Calculated properties

Calculations on Li2Pt3B in P4332 with HSE06, corrected for spin-orbit coupling yield an enthalpy of formation of -0.61 eV atom⁻¹.

With BEEF-vdW, with its ensemble's spread, we obtain for Hf3Ge2 in P4/mbm an enthalpy of formation of -0.65 eV atom⁻¹.

With HSE06+D3, we obtain for gamma-CsPbI3 in Pnma an enthalpy of formation of -1.12 eV atom⁻¹. As measured, it has a formation enthalpy of -538.9 kJ/mol (solution calorimetry in DMSO).

Calculations on La10OSe14 in I41/acd with rev-vdW-DF2 yield an enthalpy of formation of -2.21 eV atom⁻¹.

With BLYP, we obtain for type-I clathrate Ba4Au3Ge20 an enthalpy of formation of -0.30 eV atom⁻¹.

With optB88-vdW, we obtain for tetragonal TiRh an enthalpy of formation of -0.76 eV atom⁻¹. In experiments on TiRh (phase not stated), the formation enthalpy is -143 kJ/mol (calorimetry at 1400 K, high-temperature mixing calorimetry).

Calculations on AlB2-type VB2 in P6/mmm with DFT (LDA) yield an enthalpy of formation of -0.81 eV atom⁻¹. Experimentally, it has a formation enthalpy of -212 kJ/mol, or -0.733 eV per atom (at 298 K, by solute-solvent drop calorimetry).

With r2SCAN+D3, we obtain for Zr2Ga in I4/mcm an enthalpy of formation of -0.54 eV atom⁻¹. In experiments on Zr2Ga (I4/mcm), the formation enthalpy is -160 kJ/mol (give or take 0.022, by direct synthesis calorimetry).

Calculations on L12-ordered Fe3Pt with vdW-DF-cx yield an enthalpy of formation of -0.05 eV atom⁻¹.

With vdW-DF2, we obtain for monoclinic ZrO2 in P21/c an enthalpy of formation of -3.79 eV atom⁻¹. As measured, ZrO2 (P21/c) has a formation enthalpy of -258.2 kcal/mol, or -3.732 eV/atom (baddeleyite).

With optB86b-vdW, we obtain for rocksalt RbF in Fm-3m an enthalpy of formation of -2.82 eV atom⁻¹. When it is measured, the formation enthalpy is -2.847 eV/atom (298 K).

With DFT (LDA), we obtain for marcasite FeTe2 an enthalpy of formation of -0.25 eV atom⁻¹. In experiments on FeTe2 (Pnnm), the formation enthalpy is -17.2 kcal/mol (298 K).

With rVV10, we obtain for Ba5(BO3)3F in Pnma an enthalpy of formation of -3.08 eV atom⁻¹.

With DFT-r2SCAN, we obtain for rocksalt RbH an enthalpy of formation of -0.26 eV atom⁻¹. As measured, RbH (Fm-3m) has a formation enthalpy of -52.3 kJ/mol (single crystal, 298 K).

With PBE+D3, we obtain for Zr2Ag in I4/mmm an enthalpy of formation of -0.12 eV atom⁻¹.

Calculations on B1 NaF with PET-OMat (a learned potential that was trained on PBE), at its own relaxed structure and not DFT's yield an enthalpy of formation of -2.72 eV atom⁻¹. In experiments on it, the formation enthalpy is -573.6 kJ/mol (villiaumite, 298 K).

Calculations on rocksalt TaC with PET-OMATPES (a learned potential that was trained on r2SCAN), at its own relaxed structure and not DFT's yield an enthalpy of formation of -0.68 eV atom⁻¹. Experiment gives TaC (Fm-3m) a formation enthalpy of -144.1 kJ/mol (compiled thermochemical value).

With r2SCAN+D3, we obtain for K2CuGa3Se6 in C2/c an enthalpy of formation of -0.95 eV atom⁻¹.

With MACE-MPA-0 (a learned potential that was trained on PBE), at its own relaxed structure and not DFT's, we obtain for L12 Mn3Ir in Pm-3m an enthalpy of formation of -0.12 eV atom⁻¹.

With MACE-MPA-0 (a learned potential that was trained on PBE), at its own relaxed structure and not DFT's, we obtain for Cu3Au-type ScPt3 an enthalpy of formation of -1.06 eV atom⁻¹. Experiment gives it a formation enthalpy of -0.98 eV/atom.

With optB88-vdW, we obtain for CaGeO3 perovskite in Pnma an enthalpy of formation of -2.49 eV atom⁻¹. In experiments on CaGeO3 (triclinic, P-1), the formation enthalpy is -1285.3 kJ/mol (298 K).

With rev-vdW-DF2, we obtain for CrB-type NbB an enthalpy of formation of -0.80 eV atom⁻¹.

With vdW-DF-cx, we obtain for PdH in Fm-3m an enthalpy of formation of -0.08 eV atom⁻¹.

With DFT-PBEsol, we obtain for C14 HfMn2 in P6_3/mmc an enthalpy of formation of -0.25 eV atom⁻¹. When HfMn2 (P63/mmc) is measured, the formation enthalpy is -61 kJ/mol (give or take 0.021, by direct synthesis calorimetry).

Calculations on TlBiS2 in R-3m with rVV10 yield an enthalpy of formation of -0.48 eV atom⁻¹.

With vdW-DF3-opt2, we obtain for Sr2Bi2O5 in Pnma an enthalpy of formation of -2.13 eV atom⁻¹.

Calculations on scacchite (MnCl2) in R-3m with HSEsol yield an enthalpy of formation of -1.65 eV atom⁻¹. In experiments on MnCl2 (R-3m), the formation enthalpy is -482 kJ/mol (298 K).

With DFT-r2SCAN, we obtain for AlB2-type CrB2 in P6/mmm an enthalpy of formation of -0.36 eV atom⁻¹. In the lab, it shows a formation enthalpy of -130 kJ/mol (298 K).

With DFT-HSE06, we obtain for Fe2VSn in Fm-3m an enthalpy of formation of 0.06 eV atom⁻¹.

Calculations on CsTmZnTe3 in Cmcm with AM05 yield an enthalpy of formation of -1.05 eV atom⁻¹.

Calculations on Os2Si3 in Pbcn with DFT-HSE06 yield an enthalpy of formation of -0.57 eV atom⁻¹. Experiment gives it a formation enthalpy of -49.5 kcal/mol (298 K).

With DFT-r2SCAN, we obtain for Cs3Sb2I9 in P-3m1 an enthalpy of formation of -1.04 eV atom⁻¹.